Calculated properties

PbTl2Se2O8 [R-3m] by DFT-LDA -> ΔEf -1.1 eV/atom
CdMg2CaO4 [Cmmm], under biaxial strain of +1.5% in the (001) plane by DFT (r2SCAN) -> average volume per atom 12 Å3/atom
B3AlN3As [Cm] by DFT (PBEsol) -> electronic DOS in a window of about ±0.2 eV centered on the Fermi energy 0.052 states/eV per atom, Hill shear modulus 153.6 GPa, aggregate Young's modulus Y (VRH) 376.3 GPa, νH 0.225, Vickers hardness (empirical model) 23.19 GPa, isotropic aggregate VP 10.16 km s⁻¹
TiSiC2 [R3m] by DFT (r2SCAN) -> harmonic average of the effective mass of holes over crystal directions 1.366 m0
Zn2SSe [I-42d] by DFT (PBEsol) -> ΔEf -0.7 eV/atom
nickel carbodiimide (NiCN2) [R-3m] by hybrid DFT (HSE06) -> calculated energy gap 3.1 eV
Hg3CdRh2 [Cmmm], under uniaxial strain of -3% in the [010] direction by DFT (r2SCAN) -> distance from Cd to its farthest first-shell neighbor 2.975 Å, mean lateral strain ε_lat 1.195 %
SnCu2CdTe3Se [Cm] by SevenNet-0 (machine-learned potential) (remark: without LO-TO splitting) -> ω_max(Γ) 175 cm-1
Zn2Au2Ba3As4 [P-3m1], under uniaxial strain of +3% in the [1-100] direction by DFT (r2SCAN) -> calculated energy gap 0.0 eV
CrReB2 [Amm2] by TPSS (remark: doubtful: it includes the strain energy of another functional's geometry) -> ΔEf -0.4 eV/atom
cubic hafnium(IV) nitride [I-43d], under uniaxial strain of -1.5% in the [110] direction by DFT (r2SCAN) -> lowest zone-center optical phonon frequency (negative if imaginary) 92.24 cm-1
GaIn4Sb5 [Imm2], under biaxial strain of -1.2% in the (001) plane by DFT (r2SCAN) -> E(ε) − E(0) 2.031 meV/atom, ⟨σ∥⟩ (tension positive) -0.822 GPa
TiLuNO2 [I212121] by rVV10 -> calculated Eg^dir 1.566 eV
strontium chloride (SrCl2) [Pnma] by PET-OMAD-S+D3(BJ) (machine-learned potential) -> average volume per atom 28 Å3/atom; vs measured: SrCl2 (Fm-3m): volume 28.30 Å³/atom (diffraction)
Ta3Rh5 [Cmmm], -1.6% biaxial strain in the (001) plane by LAK -> electronic DOS in a window of about ±0.2 eV centered on the Fermi energy 0.664 states/eV per atom
Ni2AgMo [Pmm2], lattice fixed to that of MoRuNi2 by BLYP -> electronic DOS in a window of about ±0.2 eV centered on the Fermi energy 1.131 states/eV per atom, average band velocity magnitude at EF 2.272 10⁵ m/s
BaVPO6 [P312] by hybrid DFT (HSE06) -> calculated Eg^dir 2.937 eV
Ba2AgO2I [R-3m] by DFT (PBEsol) -> stiffness matrix element C33 68.36 GPa, stiffness matrix element C44 12.88 GPa, νH 0.355, isotropic aggregate VP 3.395 km s⁻¹, S-wave velocity of the polycrystalline material 1.610 km s⁻¹, θD from the mean sound velocity 178.2 K
SnCsH [Ama2] by AM05 -> conduction-band effective mass 0.27 m0
ZnPtMg [Pm] by WC -> electronic DOS in a window of about ±0.2 eV centered on the Fermi energy 0.301 states/eV per atom
PbIn2I5Cl [P1] by DFT (r2SCAN) -> S-wave velocity of the polycrystalline material 0.872 km s⁻¹, θD from the mean sound velocity 84.50 K
Lu3LaSe4F4 [Imm2] by DFT (r2SCAN) -> ΔEf -3.1 eV/atom
PtSbTe [Pmn21] by DFT (PBEsol) -> θD from the mean sound velocity 196.0 K
BaSr2ZrAl2O9 [P-3m1] by DFT-LDA -> electronic DOS in a window of about ±0.4 eV centered on the Fermi energy 0.625 states/eV per atom
AuPtLa2 [R3m] by MS-PBEl -> electronic DOS in a window of about ±0.2 eV centered on the Fermi energy 0.584 states/eV per atom, average band velocity magnitude at EF 3.623 10⁵ m/s
K3OBr [P4/mbm] by DFT (PBEsol) -> average volume per atom 28 Å3/atom
Ac3KCs2Te6 [C2/m] by DFT (r2SCAN) -> calculated energy gap 2.3 eV
LuRb3Br4Cl2 [P-1] by PET-OMat-S+D3(BJ) (machine-learned potential) -> average volume per atom 37 Å3/atom
Al2Ti6C [Fm-3m] by r2SCAN+D3(BJ) -> magnetic moment 0.3 Bohr magnetons per atom
InGa6P5As2 [R3m] by GFN1-xTB (tight binding) -> Hill shear modulus 33.75 GPa, aggregate Young's modulus Y (VRH) 86.53 GPa, stiffness matrix element C11 115.5 GPa, stiffness matrix element C12 42.95 GPa, stiffness matrix element C13 36.82 GPa, stiffness matrix element C33 130.8 GPa
GaZnAu2Mg [P3m1] by AM05 -> electronic DOS in a window of about ±0.2 eV centered on the Fermi energy 0.248 states/eV per atom
GaRh2Mn [Fm-3m] by optPBE-vdW (remark: without LO-TO splitting) -> ω_max(Γ) 226 cm-1